Crystal  Space group  Method  Cell volume per atom [Å³ per atom]  lab value
Hf₂ZrSnSe₈  #12  rev-vdW-DF2  26  -
MoIr  #51  MACE-MPA-0 (machine-learned potential)  15  -
CdTaCu₄  #216  PET-OMAD-S (machine-learned potential)  13  -
Hf₂Zr₂VN₅  #12  DFT (PBEsol)  11  -
Mo₃Cr₄  #139  r2SCAN meta-GGA  13  -
AuGaTe₃  #2  PET-OMat-S+D3(BJ) (machine-learned potential)  28  -
Ga₂Te₃  #9  r2SCAN meta-GGA  32  -
Hf₃MnN  #63  DFT (PBEsol)  15  -
Hf₃Cd₂HgGa₆  #12  MACE-MPA-0 (machine-learned potential)  18  -
Ru₄Ir₄Ni  #139  SevenNet-l3i5 (machine-learned potential)  14  -
CsCuBr₃  #139  PET-OMat-S (machine-learned potential)  33  CsCuBr3 (C2221): volume 30.98 Å³/atom (diffraction)
Sr₆NiPt  #149  HSE06 hybrid DFT  42  -
Zn6GeO8  Fm-3m  DFT (PBEsol)  10  -
ScHfGe₄  #38  r2SCAN meta-GGA  18  -
Cr₁₂CoRu₃  #202  SevenNet-0 (machine-learned potential)  12  -
Ru₃Co₂RhAl₆  #65  BLYP  14  -
Sm₂O₂S  #164  PET-OMat-S (machine-learned potential)  18  volume 17.56 Å³/atom (diffraction)
UOs₂  #194  DFT (PBEsol)  17  UOs2 (Fd-3m): volume 17.68 Å³/atom (diffraction)
MgHg2Te3  Cmc21  DFT (PBEsol)  34  -
ZrTi5Fe4Cu2  I4/mmm  DFT-LDA  13  -
Nb₂MoAl₁₂  #8  r2SCAN meta-GGA  16  -
La₅Pb₂O₁₂  #12  HSE12  16  -
Na₂TlPO₄  #121  MS0  15  -
Au₆AgIn₃  #11  DFT (PBEsol)  20  -
BaMgAg  Pnma  MACE-MPA-0 (machine-learned potential)  31  -
Hf₆FeAs₂  #189  PET-OMat-S (machine-learned potential)  19  -
Hg₂Mo₂NiIr₃  #107  r2SCAN meta-GGA  16  -
SrYAgSe₃  #11  r2SCAN meta-GGA  26  -
Tl₃SeF  #11  r2SCAN meta-GGA  29  -
Cd₄SnS₅  #139  DFT (PBEsol)  20  -
TaTiRu₂Ni₂Pt₂  #65  DFT (PBEsol)  14  -
Ba₃Mg₃Au₆Zn₂Cd  #5  r2SCAN meta-GGA  24  -